Computed values

zirconium dioxide (ZrO₂) in P4₂/nmc, no. 137 ([001] axis strained uniaxially by +1.2%) was studied in rigid-ion Morse (force field) (remark: doubtful: this method may have relaxed the cell to another structure than the given one), where its strain energy equals 3.100 meV per atom and its uniaxial tensile stress (negative in compression) equals 7.488 GPa. Within DFT (PBEsol), Cd2HgZnS4 in P3m1 (P3m1 order with 10% unlike pairs) is found to have an energy difference ΔE with respect to the P3m1 arrangement having 20% dissimilar-atom pairs of 0.135 meV per atom. Al7 As3 Sb4 in Cm, no. 8 was studied in PET-OMAD-S (machine-learned potential), where its average volume per atom equals 26.3 A^3/atom. Al1 B2 N3 in Cmcm, no. 63 was studied in rev-vdW-DF2, where its enthalpy of formation equals -1.03 eV atom⁻¹. Within DFT (PBEsol), ordered Ga₀.₇₅Al₀.₂₅ in P4/mmm, no. 123 is found to have a DOS within ~0.2 eV of E_F of 0.378 states/eV per atom. Within PBE+D3(BJ), MgCd7O8 in P3m1 (remark: doubtful: it includes the strain energy of another functional's geometry) is found to have an enthalpy of formation of -1.25 eV atom⁻¹. Cd1 O2 Sn1 in P4mm, no. 99 (pressurized to 2 GPa) was studied in rev-vdW-DF2, where its cell parameter a equals 3.940 Å, its c-axis lattice parameter equals 13.86 Å, its ρ equals 6.091 g/cm^3, its mean distance to the closest neighbouring atom equals 2.208 Å, its shortest Cd nearest-neighbour distance equals 2.159 Å and its longest Cd–neighbour distance in the first coordination sphere equals 2.257 Å. o-hafnia in Pca2₁, no. 29 was studied in MACE-MPA-0 (machine-learned potential), where its relative energy E_rel (reference: Pbca structure) equals 16.67 meV per atom. Within GFN1-xTB (tight binding), delta′-dititanium nitride (+0.8% (001) biaxial strain) is found to have an average volume per atom of 12.3 A^3/atom. As measured, unstrained Ti2N (I41/amd) has a volume of 12.58 Å³/atom (diffraction). Within r2SCAN meta-GGA, a sheet of InGaSSe (-1% biaxial strain in its plane) is found to have an ionization energy of 6.26 eV. MnP-type nickel germanide (-1% (001) biaxial strain) was studied in DFT (PBEsol), where its cell parameter a equals 5.245 Å, its lattice parameter b equals 3.425 Å, its c-axis lattice parameter equals 5.803 Å, its ρ equals 8.368 g/cm^3, its mean distance to the closest neighbouring atom equals 2.319 Å and its shortest Ge nearest-neighbour distance equals 2.319 Å. As measured, NiGe (Pnma) has a = 5.4, b = 3.45, c = 5.85 Å (powder, X-ray diffraction, on the paper's own axes). Within DFT (PBE), Fe1 Ga1 Sc1 in Amm2, no. 38 is found to have a magnetic moment of 0.48 μB/atom.